First-principles data

Zr2TiVN4 (I4/mmm) | r2SCAN (remark: not the ground state; doubtful) | volume 11.0 Å³/atom
orthorhombic Ga2Al2Sb3P (Cmm2, #35) | rev-vdW-DF2 | volume 27.1 Å³/atom
tetragonal titanium tungsten antimonide TiW2Sb (P4_2/mmc, #131) | PBEsol | volume 16.4 Å³/atom
rhombohedral RuLaSrBaO6 (R3, #146), uniaxially strained by -1.5% along [11-20] | HSE06 (remark: not the ground state) | volume 15.1 Å³/atom
tetragonal strontium indium oxide Sr2In2O5 (P4/mmm, #123) | PBEsol | volume 15.0 Å³/atom; vs expt.: Sr2In2O5 (Ima2): volume 15.46 Å³/atom (diffraction)
tetragonal In2Ni4Ti4SbAs (I-4, #82) | r2SCAN | volume 16.5 Å³/atom
1T-PdSe2 (P-3m1) | HSE06+D3(BJ) | volume 18.5 Å³/atom; vs expt.: PdSe2 (Pbca): volume 21.20 Å³/atom (diffraction)
rhombohedral calcium palladium bismuth oxide CaPdBi2O6 (R3, #146) | PBEsol | volume 13.8 Å³/atom
orthorhombic Zn2Cd2SSe3 (Amm2, #38) | PBEsol | volume 24.2 Å³/atom
monoclinic PtSnS3Se (Cm, #8) | rVV10 | volume 22.7 Å³/atom
trigonal scandium zirconium nitride ScZr2N3 (P-3m1, #164) | r²SCAN+SOC | volume 11.8 Å³/atom
NiAs-type SnAu, uniaxially strained by +0.5% along [11-20] | r2SCAN (remark: doubtful: the k-mesh, or the interpolation on it, may be too coarse) | volume 23.0 Å³/atom; vs expt.: unstrained SnAu (P63/mmc): volume 22.35 Å³/atom (diffraction)
CaLa2TiO6 (C2/m) | MACE-MPA-0 (machine-learned potential) | volume 13.9 Å³/atom
Sc4PSe3 (Pm-3m) | HSE03 | volume 19.7 Å³/atom
zinc-blende ZnO, uniaxially strained by -0.8% along [110] | CHGNet 0.3.0 (machine-learned potential) | volume 12.4 Å³/atom; vs expt.: unstrained ZnO (P63mc): volume 11.90 Å³/atom (293 K, diffraction)
Cu3PSe4 (P-43m), +1% biaxial strain in the (001) plane | SevenNet-l3i5 (machine-learned potential) | volume 21.1 Å³/atom; vs expt.: unstrained Cu3PSe4 (Pmn21): volume 20.39 Å³/atom (diffraction)
cubic V-Mo-Cr compound V2MoCr (Fm-3m, #225), uniaxially strained by +1.5% along [110] | r²SCAN-L | volume 13.4 Å³/atom
orthorhombic Ag-Au compound AgAu (Pmma, #51) | mBEEF | volume 17.2 Å³/atom
Ca2HFCl2 (P-4m2) | TPSS | volume 16.9 Å³/atom
monoclinic Ga5In2Sb4As3 (Cm, #8) | HSE06 | volume 27.8 Å³/atom
orthorhombic PNO2F6 (Cmmm, #65), at 1 GPa | r²SCAN+D3(BJ) | volume 11.1 Å³/atom
BaAgAuSiSe4 (C2) | r2SCAN | volume 27.2 Å³/atom
orthorhombic argentous oxide (Ag2O) (Cmcm, #63) | HSE06 | volume 16.4 Å³/atom; vs expt.: Ag2O (Pn-3m): volume 17.50 Å³/atom (diffraction)
RePt8 (I4/mmm) | HSEsol | volume 14.7 Å³/atom